Crystal & Symmetry & Case & Theory & Remark & Top optical phonon [cm-1] & measured \\
\hline
MgUBa$_{2}$S$_{6}$ & Fm$\bar{3}$m & - & PBEsol & without LO-TO splitting & 420 & - \\
TlLiIrCl6 & P312 & - & MACE-MPA-0 (machine-learned potential) & doubtful: it relaxed to a cell whose proportions differ from the given one's by over 8%; without LO-TO splitting & 317 & - \\
carbonyl sulfide & R3m & at 1 GPa & r2SCAN+D3(BJ) & without LO-TO splitting & 2051 & COS (R3m): highest zone-centre phonon = 2004 cm⁻¹ (film, 65 K, infrared transmission at normal incidence) \\
Zn2In2GaGe & P1 & - & PBEsol & without LO-TO splitting & 186 & - \\
PbPt$_{6}$Ta & P4/mmm & - & HSE06 & without LO-TO splitting & 178 & - \\
Pb$_{2}$NiPtO$_{6}$ & R3 & - & PET-OMat-S (machine-learned potential) & without LO-TO splitting & 567 & - \\
Ni$_{7}$Mn$_{5}$ & Cmmm & - & PBEsol & doubtful; without LO-TO splitting & 315 & - \\
Al$_{5}$NiRu$_{4}$ & C2/m & - & SevenNet-l3i5 (machine-learned potential) & without LO-TO splitting & 327 & - \\
Bi$_{2}$CdO$_{6}$ & P$\bar{3}$1m & - & PET-OMat-S (machine-learned potential) & without LO-TO splitting & 533 & - \\
CdSiF$_{6}$ & R$\bar{3}$ & - & PET-MAD-S 1.6 (machine-learned potential) & without LO-TO splitting & 699 & - \\
ZnCo$_{2}$Fe & Fm$\bar{3}$m & - & SevenNet-0 (machine-learned potential) & without LO-TO splitting & 231 & - \\
sphalerite zinc selenide & - & - & MACE-MPA-0+D3(BJ) (machine-learned potential) & without LO-TO splitting & 205 & highest zone-centre phonon = 205 cm⁻¹ (zinc blende, powder, 300 K, Raman scattering) \\
RhSi$_{4}$O$_{10}$ & P4/ncc & - & BEEF-vdW & without LO-TO splitting & 1226 & - \\
beta-KrF2 & P42/mnm & at 4 GPa & rVV10 & without LO-TO splitting & 513 & - \\
Au$_{3}$Ta$_{2}$ & I4/mmm & - & PET-MAD-S 1.6 (machine-learned potential) & without LO-TO splitting & 159 & - \\
NiRuCo$_{4}$ & P$\bar{6}$m2 & - & MACE-MPA-0 (machine-learned potential) & without LO-TO splitting & 261 & - \\